Simulation summary

With DFT-r2SCAN, we obtain for Mg4Zn2CdO7 [C2/m] a heat of formation of -2.27 eV/atom.
With PET-OMAD-S (machine-learned potential), we obtain for orthorhombic In2Al2As2PSb [Amm2] a longitudinal wave velocity of the polycrystalline aggregate of 4.530 km s⁻¹, a transverse wave speed c_T in a polycrystalline solid of 2.447 km s⁻¹ and a Debye temperature derived from elastic moduli of 273.8 K.
With DFT-PBE, we obtain for orthorhombic HfGe2TiO8 [C222] a V/N of 12.0 Å³/atom.
With SevenNet-0+D3(BJ) (machine-learned potential), we obtain for Ba4Zr2HfPbO12 [I4/mmm] a G_VRH of 83.21 GPa, a Young's modulus (Voigt–Reuss–Hill average) of 209.2 GPa, a Γ-point frequency of the computational cell's topmost phonon branch of 768.3 cm^-1, a mixing energy relative to Ba2ZrPbO6 and Ba2ZrHfO6 in the P4/mmm structure of -0.550 meV atom⁻¹, a Poisson's ratio from the Hill-averaged bulk and shear moduli of 0.257 and a longitudinal wave velocity of the polycrystalline aggregate of 5.967 km s⁻¹.
When undoped AlP (F-43m) is measured, the band gap is 2.42 eV (298 K). With PBE0, we obtain for a Zn substitutional on Al in B3 aluminium phosphide (1 out of 27) a computed largest gap near E_F of 2.003 eV, a computed electronic gap between occupied and empty levels of 0.763 eV and a maximum site-projected spin moment of 0.059 μ_B.
With DFT-PBEsol, we obtain for a (100)-oriented surface of orthorhombic copper diselenide (10.0 Å thick film) a density of states within about 0.2 eV of the Fermi energy of 0.565 states/eV per atom.
Calculations on Te substituting for P in Sc2PBr3 [P4/mmm] (1 in 4) with DFT-PBE yield a lattice parameter along the a axis of 5.471 Å, a unit-cell parameter c of 5.313 Å, an avg. dopant–NN distance (4 neighbors) of 2.971 Å and a per-atom volume change ΔV/V_0 of 3.556 %.
With DFT-PBE, we obtain for a (11-20)-oriented surface of rhombohedral ordered Cs0.5Rb0.5H [R-3m] (11.0 Å thick film) a surface energy per unit area of 0.22 J m⁻².
With PET-OMAD-S+D3(BJ) (machine-learned potential), we obtain for orthorhombic B4Al4P6SbAs [Imm2] a G_VRH of 53.17 GPa, a Young's modulus (Voigt–Reuss–Hill average) of 136.7 GPa, a Γ-point frequency of the computational cell's topmost phonon branch of 664.7 cm^-1, a mixing energy relative to B2Al2P3As and B2Al2P3Sb in the Amm2 structure of 1.771 meV atom⁻¹, a Poisson's ratio from the Hill-averaged bulk and shear moduli of 0.285 and a calculated Vickers hardness (empirical relation) of 8.028 GPa.
In experiments on bulk CdTe (phase not stated), the band gap is 1.5 eV (bulk crystal). Calculations on a (10-10)-oriented surface of cinnabar-type cadmium telluride (13.1 Å thick film) with PBE+D3(BJ) yield a computed band gap E_g of 0.62 eV.
Calculations on a (11-20)-oriented surface of rhombohedral CdHgSTe [R3m] (6.6 Å thick film) with DFT-PBEsol yield a mean nearest-neighbour distance of 2.564 Å, a vertical distance between the film's topmost and bottommost nuclei of 5.020 Å and a closest atom–atom distance of 2.462 Å.
Calculations on a sheet of Sn3SeS2O3 with DFT-PBEsol (remark: doubtful) yield an ionization energy of 6.32 eV.
With DFT-r2SCAN, we obtain for a (100)-oriented surface of tetragonal HfNi2Si2 [I4/mmm] (9.3 Å thick film) a density of states within about 0.2 eV of the Fermi energy of 0.642 states/eV per atom.
Calculations on a neutral Pd vacancy in BaPd2As2 [P2/m] (30-atom cell) with DFT-PBE yield a density of states within about 0.4 eV of the Fermi energy of 0.420 states/eV per atom.
With DFT-PBE, we obtain for the (11-20) surface of VMoN2 [P-6m2] (7.1 Å film) a WF of 4.33 eV.
With DFT-r2SCAN, we obtain for the (010) surface of Mg2Bi [Amm2] (7.1 Å film) (remark: doubtful: it includes the strain energy of another functional's geometry) a surface energy per unit area of 0.46 J m⁻².
Calculations on a (001)-oriented surface of orthorhombic sodium fluoroborate (6.9 Å thick film) with DFT-PBE yield a surface energy per unit area of 0.13 J m⁻².
With PBEsol+D3, we obtain for a two-dimensional (2D) nanosheet of monoclinic As4P3Br3 [Cm] (1-layer) (remark: doubtful) an EA of 4.28 eV.
Measurements on CoPd (phase not stated) find a saturation moment per atom of 1.16 μB. Calculations on trigonal CoPd [P-3m1] with vdW-DF2 yield a magnetization M of 1.02 μB/atom.
Calculations on the (010) surface of Ba2LaNbO6 [C2/m] (12.3 Å film) with AM05 yield an ionization energy of 4.69 eV.
With DFT-r2SCAN, we obtain for a (110)-oriented surface of γ-cuprous bromide (10.1 Å thick film) a surface energy per unit area of 0.09 J m⁻².
As measured, Nb3Sn (Pm-3n) has a volume of 18.42 Å³/atom (diffraction). With DFT (LDA), we obtain for A15 Nb3Sn [Pm-3n] a V/N of 17.7 Å³/atom.
Experimentally, NbC (Fm-3m) has a work function of 3.8 eV. With DFT-PBE, we obtain for the (001) surface of rock-salt NbC [Fm-3m] (13.4 Å film) a WF of 3.63 eV.
Calculations on a (0001)-oriented surface of hexagonal germania (7.6 Å thick film) with HSE06@PBE yield an EA of 5.08 eV.
Calculations on a (11-20)-oriented surface of rhombohedral dibarium nitride [R-3m] (9.9 Å thick film) with DFT-r2SCAN (remark: doubtful: it includes the strain energy of another functional's geometry) yield a surface energy per unit area of 0.33 J m⁻².
Calculations on an Al substitutional on Cd in rhombohedral MgCdSn2O6 [R3] (1 out of 4) with DFT-PBEsol yield a lattice parameter along the a axis of 5.378 Å, a unit-cell parameter c of 14.28 Å, an avg. dopant–NN distance (6 neighbors) of 2.034 Å and a per-atom volume change ΔV/V_0 of -1.709 %.
Calculations on a (11-20)-oriented surface of rhombohedral Al2CS [R3m] (6.9 Å thick film) with DFT-HSE06 yield a computed minimum direct energy gap of 1.967 eV.
Calculations on a (110)-oriented surface of tetragonal HfTaC2 [P4/mmm] (9.0 Å thick film) with DFT-PBE yield a density of states within about 0.2 eV of the Fermi energy of 0.218 states/eV per atom.
Calculations on trigonal Zr3Ta3Al2C4 [P-3m1] with DFT-r2SCAN yield a lattice parameter along the a axis of 3.214 Å and a unit-cell parameter c of 19.41 Å.
With HSE06@PBE, we obtain for sinoite (disilicon dinitride oxide) a computed band gap E_g of 6.40 eV.
With DFT-PBE, we obtain for the (11-20) surface of w-BN [P63mc] (3.8 Å film) an ionization energy of 6.20 eV.
Calculations on a (001)-oriented surface of orthorhombic Co2Cu3 [Immm] (6.3 Å thick film) with DFT-PBEsol yield a magnetization M of 0.74 μB/atom.